Calculated properties

With HSE06@PBE, we obtain for the lead strontium hafnium oxide PbSrHf2O6 [#123] a calculated E_gap of 4.66 eV.
Calculations on the cesium lead cadmium chloride Cs2PbCdCl6 [#123] with HSE06@PBE yield a calculated E_gap of 1.91 eV.
Calculations on B2AsP [R3m] with DFT (LDA) yield a calculated E_gap of 1.01 eV.
Calculations on cubic perovskite AlLaO3 (+2% [110] uniaxial strain) with r2SCAN+D3(BJ)-ATM+SOC yield a calculated E_gap of 3.80 eV. Experimentally, unstrained AlLaO3 (amorphous) has a band gap of 5.6 eV.
With PET-OMAD-S (machine-learned potential), we obtain for In3GaTe3Se [Immm] a Hill shear modulus of 19.15 GPa, a modulus of elasticity (Hill average) of 50.80 GPa, a Voigt-Reuss-Hill Poisson ratio ν_VRH of 0.326, a longitudinal wave velocity of the polycrystalline aggregate of 3.314 km s⁻¹, an isotropic aggregate V_S of 1.684 km s⁻¹ and a θ_D from the mean sound velocity of 187.5 K.
Calculations on La2Ni3Si2 [P21/c] with DFT-PBE yield a volume per atom of 18.6 Å³/atom. When La2Ni3Si2 (P21/c) is measured, the volume is 18.65 Å³/atom (293 K, diffraction).
With DFT (LDA), we obtain for NbV3S4Se4 [P3m1] (on the lattice of NbMo3S4Se4) an electronic density of states near the Fermi level (within about 0.4 eV) of 0.671 states/eV per atom, a spin polarisation of the electronic states near the Fermi level of -5.19 % and a highest spin moment of any atom of 0.575 μ_B.
Calculations on Hf2CS2 [I4/mmm] with r2SCAN+D3(BJ) (remark: doubtful) yield an electronic density of states near the Fermi level (within about 0.2 eV) of 0.047 states/eV per atom.
Calculations on TiAsCl [#156] with PET-OMAD-S+D3(BJ) (machine-learned potential) yield a Hill shear modulus of 20.96 GPa, a modulus of elasticity (Hill average) of 51.38 GPa, a C11 of 51.86 GPa, a C12 of 8.09 GPa, a C13 of 25.49 GPa and a C33 of 73.70 GPa.
Calculations on the mercury zinc vanadium oxide Hg2Zn2V2O9 [#165] with DFT (r2SCAN) yield a magnetic moment per atom of 0.00 μ_B/atom.
Calculations on the barium hafnium lead oxide Ba2HfPbO6 [#123] (under an applied pressure of 2.5 GPa) with DFT (LDA) yield a volume per atom of 14.5 Å³/atom.
Calculations on CaGa2Si2O8 [#165] with vdW-DF-cx yield a direction-averaged hole mass m_h (harmonic mean) of 2.734 m₀.